{"formula": "In₂Ga₂SeTe₃", "sg": "No. 160", "xc": "AM05", "density of states within about 0.2 eV of the Fermi level [states/eV per atom]": 0.346}
{"formula": "UCoGa₅", "sg": "No. 123", "case": "uniaxial ε_[001] = +3%, ε⊥ = 0", "xc": "MS-B86bl", "density of states within about 0.2 eV of the Fermi level [states/eV per atom]": 0.742}
{"formula": "MoW₆Al", "sg": "No. 166", "xc": "MS1", "density of states within about 0.2 eV of the Fermi level [states/eV per atom]": 0.534}
{"formula": "NdOBiS₂", "sg": "No. 129", "xc": "rev-vdW-DF2", "density of states within about 0.2 eV of the Fermi level [states/eV per atom]": 1.054, "spin polarisation near the Fermi level [%]": 93.54, "largest spin moment on one atom [μB]": 2.821}
{"formula": "TiInBr₆", "sg": "No. 148", "xc": "HSE06 hybrid DFT", "density of states within about 0.2 eV of the Fermi level [states/eV per atom]": 0.249}
{"formula": "CoPt3", "sg": "Pm-3m", "case": "+1% uniaxial strain along [001], other dimensions held", "xc": "DFT (PBEsol)", "density of states within about 0.2 eV of the Fermi level [states/eV per atom]": 1.393, "mean Fermi velocity [10⁵ m/s]": 3.300, "spin polarisation near the Fermi level [%]": -40.35, "largest spin moment on one atom [μB]": 1.924, "magnetocrystalline anisotropy (positive for an easy axis) [meV/atom]": 0.043, "magnetocrystalline anisotropy per volume (positive for an easy axis) [MJ/m³]": 0.490, "observed": "CoPt3 (phase not stated): magnetic anisotropy constant = 0.38 MJ/m³ (uniaxial perpendicular Ku, polycrystalline MBE film grown on silica at 300 C); unstrained CoPt3 (Cu3Au type, Pm-3m): ordered moment = 1.64 μB (for Co, atomically ordered)"}
{"formula": "Hg₄SSeTe₂", "sg": "No. 12", "xc": "DFT (PBEsol)", "density of states within about 0.2 eV of the Fermi level [states/eV per atom]": 0.525}
{"formula": "Co₂InAg₃Ru₄", "sg": "No. 38", "case": "using the Co₂InAg₃Cu₄ cell parameters", "xc": "r2SCAN meta-GGA", "density of states within about 0.2 eV of the Fermi level [states/eV per atom]": 0.912, "spin polarisation near the Fermi level [%]": 1.38, "largest spin moment on one atom [μB]": 2.124}
{"formula": "Cr₄Al₃", "sg": "No. 139", "xc": "TASK", "remark": "doubtful", "density of states within about 0.2 eV of the Fermi level [states/eV per atom]": 0.397, "spin polarisation near the Fermi level [%]": 24.86, "largest spin moment on one atom [μB]": 3.143}
{"formula": "BaSr₂ZnSb₂O", "sg": "No. 107", "xc": "DFT (PBEsol)", "density of states within about 0.2 eV of the Fermi level [states/eV per atom]": 0.374}
{"formula": "MnP-type molybdenum monoarsenide", "sg": "No. 62", "case": "under uniaxial strain of +1.5% in the [010] direction", "xc": "DFT (PBEsol)", "density of states within about 0.2 eV of the Fermi level [states/eV per atom]": 0.566, "energy relative to the unstrained cell [meV/atom]": 2.023, "uniaxial stress, positive in tension [GPa]": 2.600}
{"formula": "PdFe2B", "sg": "Cmcm", "xc": "GAM", "density of states within about 0.2 eV of the Fermi level [states/eV per atom]": 0.682, "spin polarisation near the Fermi level [%]": -51.07, "largest spin moment on one atom [μB]": 2.601}
{"formula": "ReSSe", "sg": "No. 156", "xc": "DFT-LDA", "remark": "doubtful: it relaxed to a cell whose proportions differ from the given one's by over 8%", "density of states within about 0.2 eV of the Fermi level [states/eV per atom]": 0.709}
{"formula": "Ta₂PdSb₃", "sg": "No. 115", "case": "using the Hf₂PdSb₃ cell parameters", "xc": "DFT-LDA", "density of states within about 0.2 eV of the Fermi level [states/eV per atom]": 0.745}
{"formula": "Sc₄BSb₂", "sg": "No. 139", "xc": "SCAN+rVV10", "density of states within about 0.2 eV of the Fermi level [states/eV per atom]": 0.657}
{"formula": "W₂NbGe₂", "sg": "No. 127", "case": "using the Hf₂NbGe₂ cell parameters", "xc": "revTPSS", "density of states within about 0.2 eV of the Fermi level [states/eV per atom]": 0.870}
{"formula": "Fe₃Si (triiron silicide)", "sg": "No. 225", "case": "uniaxial ε_[001] = +2.4%, ε⊥ = 0", "xc": "HSE06 hybrid DFT", "density of states within about 0.2 eV of the Fermi level [states/eV per atom]": 0.579, "spin polarisation near the Fermi level [%]": -60.75, "largest spin moment on one atom [μB]": 2.946, "observed": "unstrained Fe3Si (Fm-3m): ordered moment = 2.2 μB (for Fe, the larger of two, with eight Fe neighbours)"}
{"formula": "Pd₇Al", "sg": "No. 139", "xc": "SCAN+rVV10", "density of states within about 0.2 eV of the Fermi level [states/eV per atom]": 1.052}
{"formula": "Co₄CuIn₅", "sg": "No. 123", "xc": "MS-PBEl", "density of states within about 0.2 eV of the Fermi level [states/eV per atom]": 0.484, "spin polarisation near the Fermi level [%]": -25.16, "largest spin moment on one atom [μB]": 1.007}
{"formula": "ordered Hf₁.₅Ti₀.₅Pt₃", "sg": "No. 38", "case": "+0.5% (001) biaxial strain", "xc": "DFT (PBEsol)", "density of states within about 0.2 eV of the Fermi level [states/eV per atom]": 0.503, "energy relative to the unstrained cell [meV/atom]": 0.895, "mean in-plane stress, positive in tension [GPa]": 1.806}
{"formula": "Sc5In4Ge", "sg": "P4/mmm", "xc": "OFR2", "density of states within about 0.2 eV of the Fermi level [states/eV per atom]": 0.996}
{"formula": "UPdZn", "sg": "No. 189", "xc": "r2SCAN meta-GGA", "remark": "not the ground state", "density of states within about 0.2 eV of the Fermi level [states/eV per atom]": 1.059, "spin polarisation near the Fermi level [%]": 32.29, "largest spin moment on one atom [μB]": 2.397}
{"formula": "Sc₂MoS", "sg": "No. 166", "xc": "WC", "density of states within about 0.2 eV of the Fermi level [states/eV per atom]": 1.258, "mean Fermi velocity [10⁵ m/s]": 2.046, "spin polarisation near the Fermi level [%]": -6.50, "largest spin moment on one atom [μB]": 0.386}
{"formula": "TlKIn₂O₂", "sg": "No. 8", "case": "at 2 gigapascals", "xc": "DFT (PBEsol)", "density of states within about 0.2 eV of the Fermi level [states/eV per atom]": 0.126}
{"formula": "MnPt₇", "sg": "No. 139", "case": "uniaxial ε_[110] = +1.5%, ε⊥ = 0", "xc": "r2SCAN meta-GGA", "density of states within about 0.2 eV of the Fermi level [states/eV per atom]": 0.988, "spin polarisation near the Fermi level [%]": 15.37, "largest spin moment on one atom [μB]": 4.091, "energy relative to the unstrained cell [meV/atom]": 3.695, "uniaxial stress, positive in tension [GPa]": 5.175}
{"formula": "Nb₃SbC", "sg": "No. 63", "xc": "DFT-LDA", "density of states within about 0.2 eV of the Fermi level [states/eV per atom]": 0.579}
{"formula": "TaWMo₄CuIr", "sg": "No. 25", "xc": "MS1", "remark": "doubtful: the average over energy may be far from the value at the Fermi level itself, and can even change the other way", "density of states within about 0.2 eV of the Fermi level [states/eV per atom]": 1.114}
{"formula": "Sr₄Hg₃Ga", "sg": "No. 25", "xc": "DFT (PBEsol)", "density of states within about 0.2 eV of the Fermi level [states/eV per atom]": 0.902, "shear modulus (Hill average) [GPa]": 9.36, "Young's modulus (Hill average) [GPa]": 25.39, "Poisson's ratio (Hill average)": 0.356, "longitudinal speed of sound in a polycrystal [km/s]": 2.494, "transverse speed of sound in a polycrystal [km/s]": 1.179}
{"formula": "BaAgAlH₆", "sg": "No. 216", "xc": "DFT-LDA", "density of states within about 0.2 eV of the Fermi level [states/eV per atom]": 0.062}
{"formula": "Rh₃AgCu₂Al₂", "sg": "No. 47", "xc": "MS0", "density of states within about 0.2 eV of the Fermi level [states/eV per atom]": 0.369}
{"formula": "LiMoPO", "sg": "No. 51", "case": "-2.4% (100) biaxial strain", "xc": "r2SCAN meta-GGA", "remark": "doubtful: the k-mesh, or the interpolation on it, may be too coarse", "density of states within about 0.2 eV of the Fermi level [states/eV per atom]": 0.581}
{"formula": "NiAs-type NbS", "sg": "P63/mmc", "xc": "HSE06 hybrid DFT", "density of states within about 0.2 eV of the Fermi level [states/eV per atom]": 0.518, "mean Fermi velocity [10⁵ m/s]": 7.189}